First-principles data

PBEsol predicts that a neutral Pt vacancy in a sheet of PtTeCl2 (32-atom cell) (remark: doubtful) has an ionization energy of 6.52 eV.
PBEsol gives the (110) surface of BNbO4 (F-43m) (13.4 Å film) an ionization energy of 6.47 eV.
r2SCAN+SOC predicts that the (11$\bar{2}$0) facet of As$_{2}$PtRb$_{4}$ (R$\bar{3}$m, rhombohedral) (14.5 Å thick film) has an ionization energy of 2.19 eV.
r²SCAN gives the (010) surface of InGaAlP3 (Cc) (5.9 Å film) an ionization energy of 5.52 eV.
PBEsol gives the (0 0 1) facet of O$_{4}$SrTe (Pbcn, orthorhombic) (7.6 Å thick film) an ionization energy of 6.60 eV.
r²SCAN predicts that the (1 0 0) facet of RhSnTe (P2$_{1}$/c, monoclinic) (11.8 Å thick film) has an ionization energy of 4.96 eV.
r²SCAN gives a (001)-cut slab of Ni$_{4}$O$_{5}$Zn (thickness ≈ 7 Å, indexed as {110} in the underlying cubic cell, Co substituted for the outermost Ni) (remark: doubtful) an ionization energy of 3.81 eV.
WC gives the (1 0 0) facet of Al$_{2}$CaSe$_{4}$ (I422, tetragonal) (3.7 Å thick film) an ionization energy of 5.93 eV.
r²SCAN gives the neutral selenium vacancy in a sheet of Hf$_{2}$Se$_{6}$Sn (supercell of 36 atoms) an ionization energy of 6.03 eV.
PBEsol+D3(BJ) gives a (11$\bar{2}$0)-cut slab of ordered InP$_{0.75}$As$_{0.25}$ (thickness ≈ 10 Å, indexed as {110} in the underlying cubic cell, Sb substituted for the outermost As) an ionization energy of 4.96 eV.
HSE06 predicts that the (100) surface of LiCaBi (Pnma) (7.7 Å film) has an ionization energy of 3.85 eV.
PBEsol gives the (0 1 0) facet of double perovskite Ca$_{2}$FeO$_{6}$Os (11.0 Å thick film) (remark: doubtful) an ionization energy of 4.66 eV.
r2SCAN+rVV10 predicts that the (0 0 1) facet of alpha-CsO$_{4}$Re (14.7 Å thick film) has an ionization energy of 7.69 eV.
TM gives the (1 0 0) facet of HgSeTeZn (Pmn2$_{1}$, orthorhombic) (4.3 Å thick film) an ionization energy of 5.47 eV.
r2SCAN+D3(BJ) gives a sheet of HfPt2S3Se3 (Cm) (3 layers) (remark: doubtful) an ionization energy of 5.79 eV.
SCAN gives a two-dimensional crystal of HfMo$_{2}$O$_{8}$ an ionization energy of 9.22 eV.
HSE06 predicts that the (101) surface of rutile SnO2 (P42/mnm) (5.3 Å film) has an ionization energy of 8.39 eV. In the lab, SnO2 (P42/mnm) shows an ionisation energy of 8.6 eV.
PBEsol predicts that the (11$\bar{2}$0) facet of O$_{3}$SrTi (R$\bar{3}$, rhombohedral) (5.4 Å thick film) has an ionization energy of 5.86 eV. In the lab, O3SrTi (cubic perovskite, Pm-3m) shows an ionisation energy of 7.5 eV ((001) face, photoelectron spectroscopy).
v2-sregTM predicts that the (11$\bar{2}$0) facet of Ga$_{3}$NPSb (P3m1, trigonal) (5.6 Å thick film) has an ionization energy of 4.96 eV.
MS-PBEl predicts that the (0 1 0) facet of Ca$_{2}$MgO$_{3}$ (Immm, orthorhombic) (11.6 Å thick film) has an ionization energy of 4.15 eV.
HSE03 gives the (11$\bar{2}$0) facet of MgSn$_{4}$Te$_{5}$ (R$\bar{3}$m, rhombohedral) (4.4 Å thick film) an ionization energy of 5.25 eV.
HSE06 gives a (100)-cut slab of NiO$_{2}$Rb$_{3}$ (film thickness ~9 Å) an ionization energy of 2.11 eV.
HSEsol gives the (11$\bar{2}$0) facet of AcNaPo$_{2}$ (R$\bar{3}$m, rhombohedral) (12.0 Å thick film) an ionization energy of 4.52 eV.
LDA predicts that the (1 0 0) facet of Ga$_{2}$In$_{2}$S$_{5}$Se (C2, monoclinic) (4.6 Å thick film) has an ionization energy of 6.12 eV.